Computed values

Compound & Symmetry & System & Theory & Mean atomic volume [Å³/atom] & experimental value \\
\hline
intermetallic Sc$_{2}$MoGa$_{3}$ & R-3m, No. 166 & - & r2SCAN & 17.5 & - \\
C$_{2}$SiW & P6$_{3}$mc, No. 186 & - & SevenNet-l3i5 (machine-learned potential) & 11.6 & - \\
tetragonal STO & I4/mcm, No. 140 & - & MACE-MPA-0 (machine-learned potential) & 12.2 & volume 11.84 Å³/atom (diffraction) \\
Y3Sc2GaN6 & P3m1 & - & PET-OMat-S (machine-learned potential) & 12.8 & - \\
sodium gallium indium bromide NaGaIn$_{2}$Br$_{6}$ & R-3, No. 148 & - & HSE06 & 31.9 & - \\
RuRhPt4Al6 & I4/mmm & - & PBEsol & 14.0 & - \\
SrHfO$_{3}$ (strontium hafnate) & Cmcm, No. 63 & +3% biaxial strain in the (010) plane & optPBE-vdW & 14.5 & - \\
As$_{2}$Se$_{3}$ (arsenic selenide) & C2/m, No. 12 & -0.5% uniaxial strain along [010] & MACE-MPA-0+D3(BJ) (machine-learned potential) & 24.3 & unstrained As2Se3 (C2/m): volume 23.13 Å³/atom (diffraction) \\
intermetallic NbIrCoAl & F-43m, No. 216 & - & PBEsol & 14.1 & - \\
ordered Si$_{1.5}$Ge$_{0.5}$C$_{3}$ & Cm, No. 8 & - & PBEsol & 10.0 & - \\
niobium vanadium carbide NbV$_{2}$C$_{2}$ & R-3m, No. 166 & - & LDA & 10.8 & - \\
CFLaN$_{2}$ & P2$_{1}$/m, No. 11 & - & r2SCAN & 13.5 & - \\
orthorhombic CsRbCaBrI$_{3}$ & Imm2 & - & r2SCAN & 47.1 & - \\
hcp Au & P63/mmc & - & MS2 & 16.9 & volume 17.77 Å³/atom (diffraction) \\
ordered In$_{0.5}$Ga$_{0.5}$S & I4/mcm, No. 140 & - & HSE06 & 23.2 & - \\
wurtzite InAs & P63mc & - & LAK & 30.0 & InAs (F-43m): volume 27.79 Å³/atom (diffraction) \\